[r2SCAN meta-GGA] Hf2Ta3C5 [R-3m]: mean density of states in a window of roughly ±0.2 eV centred on EF = 0.247 states/eV per atom
[PBE+D3] monoclinic In2Si2O7 (indium disilicate) [C2/m], +1.2% uniaxial strain along [100]: average electron effective mass = 0.35 m₀
[DFT (PBEsol)] tetragonal KCo2SbAs [I4mm], -2.25% uniaxial strain along [001], other dimensions held: mean density of states in a window of roughly ±0.2 eV centred on EF = 0.437 states/eV per atom, strain energy per atom = 1.834 meV atom⁻¹, uniaxial stress (+ tensile, − compressive) = -1.173 GPa
[DFT-LDA] trigonal PbSnBi2 [P3m1], +1.5% biaxial strain in the (0001) plane: mean density of states in a window of roughly ±0.2 eV centred on EF = 0.295 states/eV per atom
[DFT (PBE)] tetragonal MgH2 (magnesium hydride) [P42/mnm], at 16 GPa (remark: without LO-TO splitting): highest phonon wavenumber at q = 0 (without LO–TO splitting) = 1817 cm-1
[BLYP] BiTeI, sheet, +2% biaxial strain in its plane: strain energy per atom = 4.905 meV atom⁻¹, average in-plane stress (tensile positive) = 0.577 N/m
[PET-OMat-S (machine-learned potential)] Ag2CuSn [P21/m], +0.5% uniaxial strain along [001]: average volume per atom = 17.9 Å³ per atom
[DFT (PBEsol)] TaN [P63/mmc]: mean density of states in a window of roughly ±0.2 eV centred on EF = 0.260 states/eV per atom, average Fermi velocity = 4.804 10⁵ m/s
[PBE+D3(BJ)] orthorhombic SeCl4 (selenium tetrachloride) [P212121]: average volume per atom = 26.3 Å³ per atom; vs observed: SeCl4 (C2/c): volume = 27.18 Å³/atom (diffraction)
[PET-OMat-S (machine-learned potential)] In4GaPAs4 [R3m], +2.4% uniaxial strain along [0001]: average volume per atom = 28.2 Å³ per atom
[DFT (PBE)] monoclinic HfTa [Cm]: calculated VBM–CBM gap = 0.00 eV
[DFT-LDA] orthorhombic Ru2CoNiAl4 [Cmmm], -3% biaxial strain in the (001) plane: mean density of states in a window of roughly ±0.2 eV centred on EF = 0.515 states/eV per atom
[DFT (PBE)] orthorhombic Y2Fe5Ni5 [Amm2], +3% biaxial strain in the (001) plane, other dimensions held (remark: doubtful): strain energy per atom = 22.76 meV atom⁻¹
[DFT (PBE)] Nb3AsP2 [Cm], Cm order with 25% unlike pairs: mean density of states in a window of roughly ±0.4 eV centred on EF = 0.278 states/eV per atom
[DFT-LDA] 2H-tin disulfide, +0.5% biaxial strain in the (0001) plane: average volume per atom = 21.8 Å³ per atom
[PET-OMAD-S (machine-learned potential)] Hf3TiS8 [I-42m]: formation energy per atom = -1.31 eV/atom